DFT results

O3-type NaCrS2 in R-3m, P substituting for S, 7.14% P; r²SCAN; calculated widest gap near the Fermi level 0.889 eV; calculated gap between filled and empty levels 0.402 eV
W3MoSe8 in Pmm2, S substituting for Se (site 3 of 4), 1 in 16; PBE0@PBE; calculated widest gap near the Fermi level 1.934 eV; calculated gap between filled and empty levels 1.934 eV
tetragonal KCsHCl in P4mm, no. 99; HSE06@PBE; calculated widest gap near the Fermi level 3.929 eV; calculated gap between filled and empty levels 3.929 eV
GaAlO3 in Cm, neutral O vacancy (next to 3 Al), 30-atom cell; HSE06+D3(BJ); calculated widest gap near the Fermi level 2.933 eV; calculated gap between filled and empty levels 2.933 eV [observed: GaAlO3 (alloy, R-3c): band gap 6.45 eV (film, XPS energy-loss onset)]
rhombohedral AlInCu₂O₄ in R3̄m, no. 166, Pb-on-In substitution, substitution level 1/4; RPBE; calculated widest gap near the Fermi level 0.816 eV; calculated gap between filled and empty levels 0.000 eV
half-Heusler RuTaSb; RPBE; calculated widest gap near the Fermi level 0.657 eV; calculated gap between filled and empty levels 0.657 eV
rhombohedral Nb₂LiNaO₆ in R3, no. 146, N-on-O substitution (site 1 of 2), substitution level 1/24; r²SCAN; calculated widest gap near the Fermi level 2.495 eV; calculated gap between filled and empty levels 1.335 eV
cubic rubidium cadmium trifluoride, neutral Cd vacancy, simulation box of 40 atoms; GGA-PBE (remark: doubtful: the moment doesn't fit the electron count, so bands are partly filled on this k-mesh); calculated widest gap near the Fermi level 3.579 eV; calculated gap between filled and empty levels 0.000 eV
wurtzite aluminium nitride, neutral N vacancy, simulation box of 36 atoms; r²SCAN; calculated widest gap near the Fermi level 3.013 eV; calculated gap between filled and empty levels 0.000 eV [observed: undoped AlN (wurtzite, P63mc): band gap 6.1 eV (0 K)]
InAlN2 in P3m1, neutral Al vacancy (site 2 of 2), 32-atom cell; r2SCAN0 (remark: doubtful: the moment doesn't fit the electron count, so bands are partly filled on this k-mesh); calculated widest gap near the Fermi level 2.011 eV; calculated gap between filled and empty levels 0.000 eV; net spin moment of the cell 2 μB; largest spin moment on one atom 0.477 μB [observed: Al0.5In0.5N (alloy, wurtzite, P63mc): optical gap 2.56 eV (film, sputtered on sapphire, degenerate n-type 10^20-10^21 cm-3, Burstein-Moss shifted)]
triclinic GeSiS₂Se₂ in P1, no. 1, Br-on-Se substitution, substitution level 1/12; vdW-DF-cx; calculated widest gap near the Fermi level 0.718 eV; calculated gap between filled and empty levels 0.245 eV
rhombohedral ZrHfCd₂O₆ in R3, no. 146, neutral Zr-on-Cd antisite (site 2 of 2), simulation box of 30 atoms; HSE03; calculated widest gap near the Fermi level 2.280 eV; calculated gap between filled and empty levels 0.457 eV